Benchmark for LiAuSn (P63/mmc)

Lattice constant c
- calculated, r²SCAN: 6.093 Å
- calculated, GGA-PBE: 6.144 Å
- experiment: 6.037 Å (X-ray diffraction)

Volume
- calculated, GGA-PBEsol: 18.92 Å³/atom
- calculated, OFR2: 19 Å³/atom
- calculated, MACE-MPA-0 (machine-learned potential): 19.63 Å³/atom
- calculated, SevenNet-l3i5 (machine-learned potential): 20.05 Å³/atom
- calculated, PET-OMAD-S (machine-learned potential): 18.82 Å³/atom
- calculated, r²SCAN: 19.35 Å³/atom
- calculated, WC: 19.27 Å³/atom
- calculated, r2SCAN+rVV10: 19.07 Å³/atom
- calculated, GGA-PBE: 19.95 Å³/atom
- calculated, LDA: 18.38 Å³/atom
- experiment: 19.01 Å³/atom (diffraction)

Lattice constant a
- calculated, GGA-PBE: 4.743 Å
- calculated, r²SCAN: 4.686 Å
- experiment: 4.671 Å (X-ray diffraction)